Simulation summary

[r²SCAN] MnGe (space group P213): largest atomic magnetic moment = 3.21 μ_B, net magnetization = 0.00 T, absolute DOS spin polarization at EF = 0.00 %, magnetic energy difference ΔE = E_other − EFM (lowest-energy other order) = -19 meV per magnetic atom [measured: ordered moment 1.83 μB (B20 cubic, for Mn, 10 K, neutron powder diffraction), saturation moment per atom 1 μB (cubic B20 (FeSi type), ceramic, high-field magnetisation)]
[r²SCAN] CoNi₆N (space group No. 148): largest atomic magnetic moment = 2.12 μ_B, net magnetization = 0.00 T, absolute DOS spin polarization at EF = 0.00 %, magnetic energy difference ΔE = E_other − EFM (lowest-energy other order) = -18 meV per magnetic atom
[r²SCAN] Tl₄MnRu₃O₁₄ (space group No. 166): largest atomic magnetic moment = 2.65 μ_B, net magnetization = 0.13 T, magnetic energy difference ΔE = E_other − EFM (lowest-energy other order) = -23 meV per magnetic atom
[r²SCAN] TiMnFe₄Si₂ (space group No. 166): largest atomic magnetic moment = 2.84 μ_B, net magnetization = 0.40 T, absolute DOS spin polarization at EF = 100 %, magnetic energy difference ΔE = E_other − EFM (lowest-energy other order) = 7 meV per magnetic atom
[r²SCAN] Ho₆Ni₁₃Ga₃ (space group No. 166) (remark: 4f moments left out; the magnetic order is undecided): largest atomic magnetic moment = 0.35 μ_B, net magnetization = 0.00 T, absolute DOS spin polarization at EF = 0.00 %, magnetic energy difference ΔE = E_other − EFM (lowest-energy other order) = -3 meV per magnetic atom
[r²SCAN+rVV10] FeW₄(N₂)₂(N₃)₂₂Br (space group No. 1): largest atomic magnetic moment = 3.10 μ_B, net magnetization = 0.00 T, magnetic energy difference ΔE = E_other − EFM (lowest-energy other order) = -23 meV per magnetic atom
[r²SCAN] Sr₂NiSbO₆ (space group No. 87): largest atomic magnetic moment = 0.93 μ_B, net magnetization = 0.10 T, magnetic energy difference ΔE = E_other − EFM (lowest-energy other order) = 2 meV per magnetic atom
[r²SCAN] Mn₉CoAl₁₀ (space group No. 83): largest atomic magnetic moment = 3.17 μ_B, net magnetization = 0.06 T, absolute DOS spin polarization at EF = 14 %, magnetic energy difference ΔE = E_other − EFM (lowest-energy other order) = -43 meV per magnetic atom
[r²SCAN] Co₇Al₁₁ (space group No. 166) (remark: the magnetic order is undecided): largest atomic magnetic moment = 0.54 μ_B, net magnetization = 0.00 T, absolute DOS spin polarization at EF = 0.00 %, magnetic energy difference ΔE = E_other − EFM (lowest-energy other order) = -1 meV per magnetic atom
[r²SCAN] Ru₃IrGa₃Si₂ (space group No. 107) (remark: the magnetic order is undecided): largest atomic magnetic moment = 0.25 μ_B, net magnetization = 0.00 T, absolute DOS spin polarization at EF = 0.00 %, magnetic energy difference ΔE = E_other − EFM (lowest-energy other order) = -1 meV per magnetic atom
[r²SCAN] Sr₂Th₂FeIr₅ (space group No. 12): largest atomic magnetic moment = 3.04 μ_B, net magnetization = 0.00 T, absolute DOS spin polarization at EF = 0.00 %, magnetic energy difference ΔE = E_other − EFM (lowest-energy other order) = -5 meV per magnetic atom
[r²SCAN] Ti₂MnRu₃Si₂ (space group No. 115): largest atomic magnetic moment = 1.16 μ_B, net magnetization = 0.10 T, absolute DOS spin polarization at EF = 89 %, magnetic energy difference ΔE = E_other − EFM (lowest-energy other order) = 15 meV per magnetic atom
[r²SCAN] Mn₂GeC (space group No. 194): largest atomic magnetic moment = 2.10 μ_B, net magnetization = 0.00 T, absolute DOS spin polarization at EF = 0.00 %, magnetic energy difference ΔE = E_other − EFM (lowest-energy other order) = -62 meV per magnetic atom
[r²SCAN] KIr₃O₆ (space group No. 176) (remark: the magnetic order is undecided): largest atomic magnetic moment = 0.12 μ_B, net magnetization = 0.05 T, absolute DOS spin polarization at EF = 33 %, magnetic energy difference ΔE = E_other − EFM (lowest-energy other order) = 0.0 meV per magnetic atom
[r²SCAN] ZrV₂O₄ (space group No. 152): largest atomic magnetic moment = 1.90 μ_B, net magnetization = 0.00 T, magnetic energy difference ΔE = E_other − EFM (lowest-energy other order) = -124 meV per magnetic atom
[r²SCAN] MnAs (space group F-43m): largest atomic magnetic moment = 3.93 μ_B, net magnetization = 1.00 T, absolute DOS spin polarization at EF = 100 %, magnetic energy difference ΔE = E_other − EFM (lowest-energy other order) = 65 meV per magnetic atom [measured: MnAs (P63/mmc): ordered moment 3.3 μB (for Mn, at 4 K, by neutron diffraction); MnAs (hexagonal, P63/mmc): saturation magnetisation 0.842 T]
[r²SCAN+rVV10] LiCoGa2 (space group Fm-3m) (remark: the magnetic order is undecided): largest atomic magnetic moment = 0.50 μ_B, net magnetization = 0.00 T, absolute DOS spin polarization at EF = 0.00 %, magnetic energy difference ΔE = E_other − EFM (lowest-energy other order) = -3 meV per magnetic atom
[PBEsol] Sc₃Al (space group No. 194) (remark: the magnetic order is undecided): largest atomic magnetic moment = 0.06 μ_B, net magnetization = 0.04 T, absolute DOS spin polarization at EF = 6 %, magnetic energy difference ΔE = E_other − EFM (lowest-energy other order) = 0.0 meV per magnetic atom
[r²SCAN+U+rVV10] NiMo2O7 (space group P2/c): largest atomic magnetic moment = 1.66 μ_B, net magnetization = 0.00 T, magnetic energy difference ΔE = E_other − EFM (lowest-energy other order) = -10.6 meV per magnetic atom
[HSE06] CaMg₅MnO₈ (space group No. 71): largest atomic magnetic moment = 2.66 μ_B, net magnetization = 0.00 T, magnetic energy difference ΔE = E_other − EFM (lowest-energy other order) = -2 meV per magnetic atom
[r²SCAN] MnTiO₄ (space group No. 65): largest atomic magnetic moment = 2.49 μ_B, net magnetization = 0.00 T, magnetic energy difference ΔE = E_other − EFM (lowest-energy other order) = -11 meV per magnetic atom
[r²SCAN+U] Li₄NiFeSc₄O₁₀ (space group No. 15) (remark: the magnetic order is undecided): largest atomic magnetic moment = 3.43 μ_B, net magnetization = 0.00 T, magnetic energy difference ΔE = E_other − EFM (lowest-energy other order) = -33 meV per magnetic atom
[r²SCAN] orthorhombic chromium(III) molybdate (space group No. 60): largest atomic magnetic moment = 2.30 μ_B, net magnetization = 0.00 T, magnetic energy difference ΔE = E_other − EFM (lowest-energy other order) = -17 meV per magnetic atom
[r²SCAN] ErHfN2 (space group P63/mmc) (remark: 4f moments left out; the magnetic order is undecided): largest atomic magnetic moment = 0.06 μ_B, net magnetization = 0.05 T, absolute DOS spin polarization at EF = 22 %
[r²SCAN+rVV10] MgIn3As3Te (space group C2/m) (remark: the magnetic order is undecided): largest atomic magnetic moment = 0.16 μ_B, net magnetization = 0.01 T, absolute DOS spin polarization at EF = 50 %
[r²SCAN] Co8Ge (space group Pmmn): largest atomic magnetic moment = 1.96 μ_B, net magnetization = 1.65 T, absolute DOS spin polarization at EF = 59 %, magnetic energy difference ΔE = E_other − EFM (lowest-energy other order) = 23 meV per magnetic atom
[r²SCAN] YCo₂P₂ (space group No. 139) (remark: the magnetic order is undecided): largest atomic magnetic moment = 0.86 μ_B, net magnetization = 0.00 T, absolute DOS spin polarization at EF = 0.00 %, magnetic energy difference ΔE = E_other − EFM (lowest-energy other order) = -5 meV per magnetic atom
[r²SCAN] Co₃SbTe₃Se₂ (space group No. 4): largest atomic magnetic moment = 0.96 μ_B, net magnetization = 0.13 T, absolute DOS spin polarization at EF = 100 %, magnetic energy difference ΔE = E_other − EFM (lowest-energy other order) = 54 meV per magnetic atom
[r²SCAN] Ba₃In₃SnB₄N₄ (space group No. 156) (remark: the magnetic order is undecided): largest atomic magnetic moment = 0.08 μ_B, net magnetization = 0.03 T, absolute DOS spin polarization at EF = 41 %
[r²SCAN+rVV10] Hf₃Ge₇TcSiF₃₂ (space group No. 6) (remark: the magnetic order is undecided): largest atomic magnetic moment = 3.46 μ_B, net magnetization = 0.09 T, magnetic energy difference ΔE = E_other − EFM (lowest-energy other order) = 0.0 meV per magnetic atom
[r²SCAN] Co₃Cu₅C (space group No. 164): largest atomic magnetic moment = 1.93 μ_B, net magnetization = 0.00 T, absolute DOS spin polarization at EF = 0.00 %, magnetic energy difference ΔE = E_other − EFM (lowest-energy other order) = -9 meV per magnetic atom
[r²SCAN] Na₂Ir₃O₉ (space group No. 63): largest atomic magnetic moment = 0.33 μ_B, net magnetization = 0.00 T, absolute DOS spin polarization at EF = 0.00 %, magnetic energy difference ΔE = E_other − EFM (lowest-energy other order) = -5 meV per magnetic atom